First-principles data

crystal, space group, method, average volume per atom [Å^3/atom], lab value
LaRh2Sn2, "P4/nmm, no. 129", GGA-PBE, 22.2, -
Ba18Dy7Ga5O36, P321, HSE, 16.5, -
β-calcium tetrahydroborate, "P42/m, no. 84", r²SCAN, 8.9, -
bismuth zinc titanate, "I4mm, no. 107", r2SCAN+U, 13.3, -
KSrTiNbO6, "Pmn21, no. 31", r²SCAN, 12.5, -
demicheleite-(Br) (bismuth thiobromide), -, r2SCAN+rVV10, 27.4, volume 26.00 Å³/atom (diffraction)
Ba2CoFeO6, C2/m, r2SCAN+U, 13.7, -
tI-Na2ZnSn5, -, GGA-PBE, 29.7, -
LiSO3F, R-3, r2SCAN+rVV10, 11.5, LiSO3F (C2/m): volume 13.50 Å³/atom (diffraction)
SrCaFe2O4, "I-42m, no. 121", r2SCAN+U+rVV10, 13.2, -
LiSiBO4, "I-4, no. 82", r2SCAN+rVV10, 9.3, volume 9.29 Å³/atom (diffraction)
Heusler Ni2VSn, "Fm-3m, no. 225", GGA-PBEsol, 13.2, volume 13.74 Å³/atom (diffraction)
Ca(O2)2, C2/m, r2SCAN+rVV10, 12.7, -
KNbOI4, "C2, no. 5", r2SCAN+rVV10, 32.8, -
rubidium metatitanate, "Cmcm, no. 63", r²SCAN, 17.4, -
Eu2AlF7, "P21/c, no. 14", GGA-PBE, 16.1, -
Ca2(CN2)Te, "C2/m, no. 12", r²SCAN, 20.5, -
9R-BaMnO3, R-3m, r²SCAN, 12.9, volume 12.93 Å³/atom (diffraction)
Sr2FeVO6, Fm-3m, r²SCAN, 11.6, -
InN3, "I4/mcm, no. 140", r²SCAN, 16.7, -
ZrCoRuAl, "P42/mmc, no. 131", r²SCAN, 14.7, -
palladium disulfide, "P-3m1, no. 164", vdW-DF-cx, 16.7, PdS2 (Pbca): volume 18.99 Å³/atom (diffraction)
La2ThSnS6, "P21/m, no. 11", r2SCAN+rVV10, 24.9, -
BaGa2H, "P3m1, no. 156", r²SCAN, 21.6, -
KLiGeF6, "P312, no. 149", HSEsol, 14.2, -
tetragonal lanthanum oxide fluoride, -, r²SCAN, 15.9, volume 16.32 Å³/atom (diffraction)
PaO2Br, "Cmcm, no. 63", r2SCAN+rVV10, 21.3, -
CaBi2Te4, "R-3m, no. 166", r2SCAN+rVV10, 34.2, -
antimony sesquioxide, "Iba2, no. 45", r2SCAN+rVV10, 16.3, Sb2O3 (Fd-3m): volume 17.10 Å³/atom (diffraction)
Li2NiO3, "C2/m, no. 12", r²SCAN, 7.9, -
BaZn(SeO3)2, "P-1, no. 2", GGA-PBE, 22.5, -
cadmium dihydroxide, "Pna21, no. 33", r2SCAN+D3, 9.9, Cd(OH)2 (Cm): volume 9.85 Å³/atom (diffraction)